First-principles data

Within r2SCAN+U, orthorhombic Gd2WO6 in P2_12_12_1, no. 19 (remark: without LO-TO splitting) is found to have a top zone-centre optical mode of 834 1/cm.
Within r2SCAN meta-GGA, K2Ta3Cl9 in C2/m (remark: without LO-TO splitting) is found to have a top zone-centre optical mode of 332 1/cm.
Within HSEsol, tetragonal Sr2OTe in P4/nmm, no. 129 (remark: without LO-TO splitting) is found to have a top zone-centre optical mode of 406 1/cm.
Within HSEsol, tetragonal Ca2PdH4 in I4/mmm, no. 139 (remark: without LO-TO splitting) is found to have a top zone-centre optical mode of 1833 1/cm.
Within r2SCANh, tetragonal Sr3Ga2O6 in I4/mmm, no. 139 (remark: without LO-TO splitting) is found to have a top zone-centre optical mode of 663 1/cm.
Hg2BeTe3 in Imm2 was studied in r2SCAN meta-GGA (remark: without LO-TO splitting), where its top zone-centre optical mode equals 431 1/cm.
monoclinic YAM was studied in r2SCAN0 (remark: without LO-TO splitting), where its top zone-centre optical mode equals 927 1/cm.
orthorhombic SrLu2O4 (strontium lutetium oxide) in Pnma, no. 62 was studied in r2SCAN meta-GGA (remark: without LO-TO splitting), where its top zone-centre optical mode equals 614 1/cm.
monoclinic La6Ga11NbO28 in C2, no. 5 was studied in r2SCAN meta-GGA (remark: without LO-TO splitting), where its top zone-centre optical mode equals 762 1/cm.
Within HSEsol, Ge2TeSe in Pm (remark: without LO-TO splitting) is found to have a top zone-centre optical mode of 185 1/cm.
Within r2SCANh, Hf3SnO8 in P2 (remark: without LO-TO splitting) is found to have a top zone-centre optical mode of 785 1/cm.
monoclinic CuNiV4O12 in C2, no. 5 was studied in r2SCAN+U (remark: without LO-TO splitting), where its top zone-centre optical mode equals 972 1/cm.
Within r2SCANh, monoclinic Tb2MgTiO6 in P2_1/c, no. 14 (remark: without LO-TO splitting) is found to have a top zone-centre optical mode of 716 1/cm.
Within r2SCANh, orthorhombic Ba5Ta2O10 in Cmc2_1, no. 36 (remark: without LO-TO splitting) is found to have a top zone-centre optical mode of 816 1/cm.
In experiments on ZnMn2O4 (I41/amd), the highest zone-centre phonon is 679 cm⁻¹ (tetragonal spinel, ceramic, 300 K, micro-Raman scattering). Within r2SCAN+U, tetragonal ZnMn2O4 (zinc manganite) in I4_1/amd, no. 141 (remark: without LO-TO splitting) is found to have a top zone-centre optical mode of 670 1/cm.
monoclinic Zn2MnTa2O8 in C2/c, no. 15 was studied in r2SCAN+U (remark: without LO-TO splitting), where its top zone-centre optical mode equals 849 1/cm.
LiNbO3-type zinc metastannate was studied in r2SCANh (remark: without LO-TO splitting), where its top zone-centre optical mode equals 721 1/cm.
Within r2SCAN+U, triclinic Fe6Ti4O15 in P-1, no. 2 (remark: without LO-TO splitting) is found to have a top zone-centre optical mode of 724 1/cm.
tetragonal Na2HgSnS4 in I-4, no. 82 was studied in HSEsol (remark: without LO-TO splitting), where its top zone-centre optical mode equals 359 1/cm.
tetragonal strontium bismuth tantalate was studied in r2SCANh (remark: without LO-TO splitting), where its top zone-centre optical mode equals 794 1/cm.
When MgWO4 (P2/c) is measured, the highest zone-centre phonon is 916.8 cm⁻¹ (wolframite, highest Raman-active mode (Ag); infrared modes not listed, Raman spectroscopy). Within r2SCANh, monoclinic magnesium tungstate (remark: without LO-TO splitting) is found to have a top zone-centre optical mode of 939 1/cm.
In experiments on ZnGa2O4 (Fd-3m), the highest zone-centre phonon is 706 cm⁻¹ (powder, Raman). zinc gallate spinel was studied in r2SCAN0 (remark: without LO-TO splitting), where its top zone-centre optical mode equals 746 1/cm.
When Na3SbS3 (P213) is measured, the highest zone-centre phonon is 334 cm⁻¹ (powder, FT-Raman). Na3SbS3 in P213 was studied in r2SCAN+rVV10 (remark: without LO-TO splitting), where its top zone-centre optical mode equals 350 1/cm.
orthorhombic AsPO5 in P2_12_12_1, no. 19 was studied in r2SCAN+rVV10 (remark: without LO-TO splitting), where its top zone-centre optical mode equals 1178 1/cm.